According to DFT-r2SCAN, ordered Sn0.5Ge2Si0.5N4 [Pm] (strained +1.8% in shear between [100] and [010]) has a mean nearest-neighbor separation of 1.817 angstrom, a shortest Sn–neighbor distance in the first coordination shell of 1.947 angstrom and a distance from tin to the furthest atom in its first coordination sphere of 2.012 angstrom. At the AM05 level, LaFe4Al8 [I4/mmm] (-1.5% biaxial strain in the (001) plane) shows a magnetic moment of 0.4 Bohr magnetons per atom. According to DFT (LDA), HgZn3SSe3 [Cm] has a mh* (harmonic average over directions) of 0.172 m₀. According to DFT-PBEsol, V6O [P-31m] has a ΔEf of -0.5 eV per atom. At the DFT-HSE06 level, PbGeAl2F10 [C2] (at the lattice parameters of PbGeGa2F10) shows a calculated direct band gap of 6.449 eV. According to DFT-PBEsol, Ba2Pt3CuSn4 [P-4m2] (+4.5% uniaxial strain along [001]) (remark: doubtful) has a strain energy per atom of 10.68 meV atom⁻¹. According to DFT-PBEsol, CoAu3 [I4/mmm] (remark: not the ground state) has a V/N of 16 Å3/atom. According to vdW-DF2, WS2 [Pa-3] has a polycrystalline transverse sound velocity of 2.868 km/s and a Debye temperature from elastic wave velocities of 358.4 K. Experimentally, WS2 (2M (monoclinic, 1T' layers), C2/m) has a Debye temperature of 206.7 K (powder, calorimetric, heat capacity). According to DFT-PBEsol, SrZrSe3 [Pnma] (+1% uniaxial strain along [001]) (remark: doubtful: the gap is so narrow that the bands may be inverted) has a mh* (harmonic average over directions) of 0.564 m₀. According to r2SCAN+D3(BJ), C6H5FN2O2 [P21/c] (remark: doubtful) has an electron band mass of 3.05 m₀. According to MS0, In2Al3N3P2 [R3m] has a V/N of 16 Å3/atom. At the DFT-r2SCAN level, Mo3CoPt2Ni2 [Pmmm] shows a magnetic moment of 0.3 Bohr magnetons per atom.